Simulation summary

Experiment gives unstrained C (diamond, Fd-3m) a highest zone-centre phonon of 1332 cm⁻¹ (single crystal, Raman). rev-vdW-DF2 predicts that C in R-3m, rhombohedral (-1.6% biaxial strain in the (0001) plane) (remark: without LO-TO splitting) has a highest optical phonon frequency at Γ of 1657 cm⁻¹.
As measured, unstrained KTaO3 (cubic perovskite, Pm-3m) has a highest zone-centre phonon of 838 cm⁻¹ (295 K, infrared reflectance). MACE-MPA-0 (machine-learned potential) predicts that cubic KTaO3 (+2.4% biaxial strain in the (111) plane, other dimensions held) (remark: without LO-TO splitting) has a highest optical phonon frequency at Γ of 446 cm⁻¹.
In experiments on unstrained KMgF3 (cubic perovskite, Pm-3m), the highest zone-centre phonon is 498 cm⁻¹ (highest of three infrared-active f1u modes, infrared absorption). PBE predicts that cubic perovskite KMgF3 (+3.6% biaxial strain in the (001) plane) (remark: without LO-TO splitting) has a highest optical phonon frequency at Γ of 491 cm⁻¹.
r2SCAN gives 2H-AgCoO2 in P63/mmc (+0.75% biaxial strain in the (0001) plane) (remark: without LO-TO splitting) a highest optical phonon frequency at Γ of 673 cm⁻¹.
MACE-MPA-0 (machine-learned potential) gives molybdenum ruthenium silicide (MoRuSi) in F-43m, cubic (remark: without LO-TO splitting) a highest optical phonon frequency at Γ of 281 cm⁻¹.
LDA gives BaSiSO6 in F-43m, cubic (remark: without LO-TO splitting) a highest optical phonon frequency at Γ of 669 cm⁻¹.
MACE-MPA-0 (machine-learned potential) gives InSn intermetallic in Pm-3m, cubic (remark: without LO-TO splitting) a highest optical phonon frequency at Γ of 88 cm⁻¹.
PET-OMat-S (machine-learned potential) predicts that L10 PtPd in P4/mmm (+0.75% biaxial strain in the (001) plane) (remark: without LO-TO splitting) has a highest optical phonon frequency at Γ of 200 cm⁻¹.
r2SCAN gives ordered Sc0.5Al0.5N in P3m1, trigonal (remark: without LO-TO splitting) a highest optical phonon frequency at Γ of 686 cm⁻¹.
PET-OMat-S (machine-learned potential) gives cadmium lead selenide (Cd3PbSe4) in Pm-3m, cubic (remark: without LO-TO splitting) a highest optical phonon frequency at Γ of 134 cm⁻¹.
AM05 predicts that hafnium tantalum carbide (HfTaC2) in P4/mmm, tetragonal (remark: without LO-TO splitting) has a highest optical phonon frequency at Γ of 648 cm⁻¹.
PET-OMAD-S (machine-learned potential) predicts that Hf2Ti2C3N in R-3m, rhombohedral (remark: without LO-TO splitting) has a highest optical phonon frequency at Γ of 691 cm⁻¹.
SevenNet-0 (machine-learned potential) predicts that Ru3Co2Al5 intermetallic in P2/m, monoclinic (remark: without LO-TO splitting) has a highest optical phonon frequency at Γ of 339 cm⁻¹.
MACE-MPA-0 (machine-learned potential) gives ScBO3 in Pmmn, orthorhombic (remark: without LO-TO splitting) a highest optical phonon frequency at Γ of 1405 cm⁻¹.
PBEsol predicts that Sc3AlN4 in Cmmm (remark: without LO-TO splitting) has a highest optical phonon frequency at Γ of 692 cm⁻¹.
Experiment gives GaN (F-43m) a highest zone-centre phonon of 552 cm⁻¹. GFN1-xTB (tight binding) gives zincblende GaN (remark: without LO-TO splitting) a highest optical phonon frequency at Γ of 409 cm⁻¹.
LDA predicts that CaHfNi2C2 in P-4m2 (remark: without LO-TO splitting) has a highest optical phonon frequency at Γ of 926 cm⁻¹.
PBEsol gives GaY2BN4 in P3m1, trigonal (remark: without LO-TO splitting) a highest optical phonon frequency at Γ of 1129 cm⁻¹.
Stillinger-Weber (force field) predicts that CdZnSeTe in P3m1 (-4.5% uniaxial strain along [1-100], other dimensions held) (remark: without LO-TO splitting) has a highest optical phonon frequency at Γ of 309 cm⁻¹.
PET-OMat-S (machine-learned potential) gives InGaNAs in P3m1, trigonal (remark: without LO-TO splitting) a highest optical phonon frequency at Γ of 507 cm⁻¹.
Tersoff (force field) gives ordered Si0.125Ge0.875 in P3m1, trigonal (-3% uniaxial strain along [0001]) (remark: without LO-TO splitting) a highest optical phonon frequency at Γ of 443 cm⁻¹.
PET-OMat-S (machine-learned potential) gives hafnium tin sulfide (HfSnS4) in P21/c, monoclinic (remark: without LO-TO splitting) a highest optical phonon frequency at Γ of 374 cm⁻¹.
r2SCAN gives a 2D sheet of ordered PbS0.5Se0.5 (remark: without LO-TO splitting) a highest optical phonon frequency at Γ of 251 cm⁻¹.
SevenNet-0 (machine-learned potential) gives La2ZnGe3Si3 in Amm2 (remark: without LO-TO splitting) a highest optical phonon frequency at Γ of 331 cm⁻¹.
r2SCAN predicts that magnesium antimonide (Mg3Sb2) in P-3m1, trigonal (remark: without LO-TO splitting) has a highest optical phonon frequency at Γ of 251 cm⁻¹.
r2SCAN gives fcc CoH (remark: without LO-TO splitting) a highest optical phonon frequency at Γ of 678 cm⁻¹.
SevenNet-l3i5 (machine-learned potential) predicts that Ni3Au in R-3m (remark: without LO-TO splitting) has a highest optical phonon frequency at Γ of 296 cm⁻¹.
PET-OMat-S (machine-learned potential) predicts that InAl2Sb2As in Imm2, orthorhombic (remark: without LO-TO splitting) has a highest optical phonon frequency at Γ of 330 cm⁻¹.
PBEsol+D3 predicts that In2NAs in P-4m2, tetragonal (remark: without LO-TO splitting) has a highest optical phonon frequency at Γ of 406 cm⁻¹.
SevenNet-0+D3(BJ) (machine-learned potential) predicts that 1T-SnSe2 in P-3m1, trigonal (+3% uniaxial strain along [1-100]) (remark: without LO-TO splitting) has a highest optical phonon frequency at Γ of 193 cm⁻¹.
In experiments on BaTiO3 (P4mm), the highest zone-centre phonon is 515 cm⁻¹ (single crystal, Raman). r2SCAN gives cubic BaTiO3 (remark: without LO-TO splitting) a highest optical phonon frequency at Γ of 482 cm⁻¹.
PBEsol predicts that Hf3Si3N8 in R3, rhombohedral (remark: without LO-TO splitting) has a highest optical phonon frequency at Γ of 898 cm⁻¹.